First-principles data

According to r2SCAN+rVV10, FORh (Pmmn) has a V/N of 11.4 A^3/atom.
According to r2SCAN+rVV10, a random solid solution of HfxZr1−xSe3 (x = 0.5) (P2_1/m) has a V/N of 23.9 A^3/atom.
At the r2SCAN+rVV10 level, AlCl6I (P2_1) shows a V/N of 28.4 A^3/atom. In the lab, it shows a volume of 28.75 Å³/atom (diffraction).
At the r²SCAN level, a random solid solution of (YxCa1−x)2Ru2O7 (x = 0.75) (Fd-3m) shows a V/N of 11.9 A^3/atom.
At the r²SCAN level, melilite-type Ba2Ge2O7Zn shows a V/N of 16.2 A^3/atom.
At the r²SCAN level, hollandite-type KO8V4 shows a V/N of 11.1 A^3/atom. As measured, KO8V4 (I4/m) has a volume of 11.13 Å³/atom (diffraction).
According to r2SCAN+rVV10, a random solid solution of Mo(S1−xOx)2 (x = 0.064) (R3m) has a V/N of 17.8 A^3/atom.
According to r²SCAN, a random solid solution of RuSi1−xGex (x = 0.75) (P2_13) has a V/N of 14.0 A^3/atom.
According to r²SCAN, a random alloy of V0.5Ta0.5B (Cmcm) has a V/N of 10.2 A^3/atom.
At the r2SCAN+rVV10 level, a random solid solution of TaxW1−xSe2 (x = 0.75) (P6_3/mmc) shows a V/N of 21.9 A^3/atom.
According to r2SCAN+rVV10, InS2Zr (P3m1) has a V/N of 23.8 A^3/atom.
According to r²SCAN, O6Ta2Ti (C2/m) has a V/N of 11.5 A^3/atom.
At the r²SCAN level, FeHfP (Pnma) shows a V/N of 14.1 A^3/atom.
At the r²SCAN level, a random solid solution of (TaxNb1−x)2O5 (x = 0.25) (C2/c) shows a V/N of 12.1 A^3/atom.
According to r²SCAN, a random solid solution of MoxCr1−xSi2 (x = 0.119) (P6_222) has a V/N of 11.8 A^3/atom.
According to r²SCAN, N2SeU2 (P-3m1) has a V/N of 17.9 A^3/atom.
According to r2SCAN+rVV10, a random solid solution of Cu2CdGeTe1.5Se2.5 (I-42m) has a V/N of 24.7 A^3/atom.
At the r2SCAN+rVV10 level, a random solid solution of Sn(S1−xOx)2 (x = 0.2565) (P-3m1) shows a V/N of 21.6 A^3/atom.
At the r²SCAN level, a random solid solution of Cu2CdSiSe0.417S3.583 (Pmn2_1) shows a V/N of 19.4 A^3/atom.
According to r²SCAN, a random solid solution of ZnSi(As1−xPx)2 (x = 0.1095) (I-42d) has a V/N of 21.2 A^3/atom.
According to r2SCAN+rVV10, a random alloy of Cu0.75Ag0.25GaTe2 (I-42d) has a V/N of 27.7 A^3/atom.
At the r²SCAN level, a random solid solution of (MgxNi1−x)2Si (x = 0.619) (Fm-3m) (remark: The cell didn't keep the structure that is given, since its atoms moved up to 2.8 Å from their sites and it was strained by 13%, so its values are those of a distorted form) shows a V/N of 16.0 A^3/atom.
At the r²SCAN level, GdCu2O4 (C2/c) shows a V/N of 11.1 A^3/atom.
At the r2SCAN+rVV10 level, EuO8Tc2 (P-3m1) shows a V/N of 15.6 A^3/atom.